Simulation summary

HSE06 run on tetragonal NdPd2Ge2 (space group I4/mmm, no. 139) finished: cell volume per atom = 19.3 Å3/atom
PBEsol run on rhombohedral FeAl (space group R-3m, no. 166) (remark: not the ground state) finished: cell volume per atom = 12.6 Å3/atom [expt.: FeAl (Pm-3m): volume = 12.32 Å³/atom (diffraction)]
AM05 run on tetragonal Sr2TeSe (space group P4/mmm, no. 123) finished: cell volume per atom = 30.4 Å3/atom
PET-OMat-S (machine-learned potential) run on tetragonal FeGaAl (space group I4mm, no. 107) finished: cell volume per atom = 13.0 Å3/atom
Stillinger-Weber (force field) run on tetragonal Hg3SeTe2 (space group I-4m2, no. 119), under 6 GPa finished: cell volume per atom = 28.3 Å3/atom
rVV10 run on monoclinic MnIrO4 (space group C2/m, no. 12) finished: cell volume per atom = 11.4 Å3/atom
MACE-MPA-0 (machine-learned potential) run on monoclinic ZrIr3Ge2Si2 (space group Pm, no. 6) finished: cell volume per atom = 16.9 Å3/atom
PET-OMat-S (machine-learned potential) run on monoclinic Hf6Al2PN (space group C2/m, no. 12) finished: cell volume per atom = 18.3 Å3/atom
PET-OMat-S (machine-learned potential) run on In3GaAs4 (space group I4/mmm), at 1.5 GPa finished: cell volume per atom = 22.2 Å3/atom
PBEsol run on orthorhombic Cd2SnSiAs4 (space group Ama2, no. 40) finished: cell volume per atom = 25.9 Å3/atom
PBEsol run on tetragonal SrSnO3, under 3 GPa finished: cell volume per atom = 13.0 Å3/atom [expt.: SrSnO3 (Pnma) at ambient pressure: volume = 13.13 Å³/atom (diffraction)]
r²SCAN+D3(BJ) run on monoclinic Al3TeSe2 (space group C2/m, no. 12) finished: cell volume per atom = 27.5 Å3/atom
HISS run on orthorhombic Hf2ZrVN4 (space group Pmmm, no. 47) finished: cell volume per atom = 11.2 Å3/atom
PBEsol run on cubic ScB3N4 (space group P-43m, no. 215) finished: cell volume per atom = 7.7 Å3/atom
r2SCAN run on monoclinic HfNb2Si3Ge3 (space group C2, no. 5) finished: cell volume per atom = 15.8 Å3/atom
PBEsol run on monoclinic Ti2W5 (space group C2/m, no. 12), -0.8% uniaxial deformation along [010] finished: cell volume per atom = 15.6 Å3/atom
r2SCAN run on monoclinic Ag2Cr2SnS6 (space group C2/m, no. 12), ordered C2/m structure with 67% unlike-atom pairs finished: cell volume per atom = 22.3 Å3/atom
PBEsol run on orthorhombic SrAuIn (space group Pnma, no. 62), under biaxial strain of +2.25% in the (001) plane finished: cell volume per atom = 25.9 Å3/atom
LDA run on CsCdBiBr6 (space group P312) finished: cell volume per atom = 37.6 Å3/atom
r2SCAN run on orthorhombic HfRhP (space group Pnma, no. 62) finished: cell volume per atom = 14.9 Å3/atom
r2SCAN run on orthorhombic PbAg2GeO4 (space group I222, no. 23) finished: cell volume per atom = 14.8 Å3/atom
r2SCAN run on rhombohedral Na5CuAs2 (space group R-3m, no. 166) finished: cell volume per atom = 22.3 Å3/atom
PBEsol run on orthorhombic AgC2N3 (space group Pnma, no. 62), under biaxial strain of -1.2% in the (100) plane finished: cell volume per atom = 14.7 Å3/atom [expt.: unstrained AgC2N3 (Pnma): volume = 14.53 Å³/atom (diffraction)]
PET-OMAD-S (machine-learned potential) run on rhombohedral LaLuAsBi (space group R3m, no. 160) finished: cell volume per atom = 29.0 Å3/atom